Computed values

[LDA] Sb2Te3 [R-3m, No. 166], 2D sheet, 3 layers: computed band gap = 0.2 eV; vs experiment: bulk Sb2Te3 (R-3m): band gap = 0.3 eV (300 K)
[HSE06@PBE] Te2GeO6 [P21/c, No. 14], (010) face, 6.9 Å film: electron affinity = 3.7 eV
[GGA-PBE] CoNiSbI [P3m1, No. 156], (11-20) face, 7.8 Å film: work function = 4.1 eV
[r²SCAN] WSiC2 [P3m1, No. 156], (11-20) face, 4.6 Å film: density of states within about 0.2 eV of the Fermi level = 0.401 states/eV per atom
[LDA] TaWS4 [Cm, No. 8], 2D sheet, 1 layer: work function = 6.1 eV
[GGA-PBEsol] TiO2 [I41/amd, No. 141], In on the Ti site, under +2.4% of biaxial strain in the (001) plane, 1 in 8: substitution energy = 7.3 eV
[HSE06@PBE] K5NaSb2O8 [P2], N substituting for O (site 2 of 4), 12.5% N: computed gap between filled and empty levels = 2.661 eV, net spin moment of the cell = 1 μB, largest spin moment on one atom = 0.296 μB
[r²SCAN] Hf3ZrN4 [Pmmm, No. 47], neutral Hf vacancy defect (site 1 of 2), 32-atom cell: density of states within about 0.4 eV of the Fermi level = 0.275 states/eV per atom
[GGA-PBEsol] CoPtGeSi [P21, No. 4]: density of states within about 0.2 eV of the Fermi level = 0.537 states/eV per atom
[GGA-PBEsol] TiVCu3In3 [P4mm], neutral Ti vacancy, 32-atom cell (remark: doubtful): density of states within about 0.4 eV of the Fermi level = 0.647 states/eV per atom, spin polarisation near the Fermi level = 6.85 %, net spin moment of the cell = 1.164 μB, largest spin moment on one atom = 1.702 μB
[GGA-PBEsol] LiGa3 [Pm-3m, No. 221], (111) face, 7.0 Å film: mean distance to the nearest neighbour = 2.823 Å, distance between the film's outermost nuclei = 4.910 Å, shortest distance between two atoms = 2.821 Å
[MACE-MPA-0 (machine-learned potential)] Hf2ZrSnSe8, 2D sheet: formation energy = -1.1 eV/atom
[PBE+rVV10L] InAlN2 [Cm, No. 8], neutral In vacancy defect, under +1% of biaxial strain in the (10-10) plane (on the ordered crystal's own axes), 32-atom cell: computed widest gap near the Fermi level = 0.471 eV, computed gap between filled and empty levels = 0.127 eV; vs experiment: Al0.5In0.5N (alloy, wurtzite, P63mc): optical gap = 2.56 eV (film, sputtered on sapphire, degenerate n-type 10^20-10^21 cm-3, Burstein-Moss shifted)
[MACE-MPA-0 (machine-learned potential)] Y2HfSiO7 [Cm, No. 8]: lowest optical phonon at the zone centre (negative if imaginary) = 89.55 cm⁻¹
[SevenNet-l3i5 (machine-learned potential)] GaAlP2 [P-4m2]: elastic constant C44 = 54.65 GPa, Poisson's ratio (Hill average) = 0.285, longitudinal speed of sound in a polycrystal = 6.521 km/s, transverse speed of sound in a polycrystal = 3.578 km/s, elastic Debye temperature = 431.7 K
[LDA] zinc-blende BN, (110) face, 5.1 Å film (remark: doubtful: it includes the strain energy of another functional's geometry): surface energy = 3.3 J/m2
[GGA-PBEsol] LaGa2, (10-11) thin film, about 9 Å thick, with Pd for the outermost Ga: density of states within about 0.2 eV of the Fermi level = 0.874 states/eV per atom
[GGA-PBEsol] Ga2ScInO6 [P1, No. 1]: hole mass (harmonic mean over directions) = 4.091 m_e, shear modulus (Hill average) = 38.56 GPa, Young's modulus (Hill average) = 105.5 GPa, highest zone-centre vibration of the computed cell = 716.2 cm⁻¹
[GGA-PBEsol] SrAlGeH [P3m1, No. 156], (11-20) face, 4.2 Å film: computed band gap = 0.5 eV
[CHGNet 0.3.0 (machine-learned potential)] ZnTiMoO6 [Cm, No. 8], (010) face, 3.7 Å film: surface energy = 0.3 J/m2
[WC] wurtzite GaP, (11-20) face, 5.8 Å film: computed smallest direct gap = 1.464 eV; vs experiment: GaP (wurtzite, P63mc): band gap = 2.13 eV (nanostructure, 4 K)
[PBE+D3(BJ)] Si2CGe [Pmn21, No. 31], (100) face, 8.5 Å film: ionization energy = 4.8 eV
[GGA-PBE] Sr2TiSnO6 [I4/m], (100) surface, 8.5 Å film: ionization energy = 6.1 eV
[GGA-PBE] Ag3In [P-6m2, No. 187], (11-20) face, 6.1 Å film (remark: doubtful): density of states within about 0.2 eV of the Fermi level = 0.370 states/eV per atom
[GGA-PBEsol] MoSeS [Pm], sheet, 1 layer: ionization energy = 5.5 eV
[r2SCAN+D4] InGa3TeSe3 [P3m1, No. 156], neutral Te on the In site, under -0.75% of biaxial strain in the (0001) plane (on the ordered crystal's own axes), 32-atom cell, from the pure elements (remark: doubtful: it includes the strain energy of another functional's geometry): formation energy = 2.6 eV
[GGA-PBE] Sc4O3Se2S [C2]: mean distance from S to its 4 nearest neighbours = 2.568 Å, mean distance from Se to its 4 nearest neighbours = 2.669 Å
[HSE] RbNaTiF6 [F-43m, No. 216], (110) face, 9.0 Å film: ionization energy = 10.0 eV
[GGA-PBE] GaAl3N3P [P3m1, No. 156], neutral N vacancy defect (next to 1 Al and 3 Ga), 32-atom cell: mean outward shift of the defect site's first shell of neighbours = -0.170 Å, largest shift of a host atom = 0.453 Å
[LDA] 2H-MoS2, under +0.75% of biaxial strain in the (0001) plane: computed widest gap near the Fermi level = 0.664 eV, computed gap between filled and empty levels = 0.664 eV
[GGA-PBE] FeCo2 [P-3m1, No. 164], (0001) face, 12.3 Å film: surface energy = 2.2 J/m2
[HSE06@PBE] tetragonal SrWO4, neutral W interstitial, 24-atom cell: computed widest gap near the Fermi level = 2.738 eV, computed gap between filled and empty levels = 2.176 eV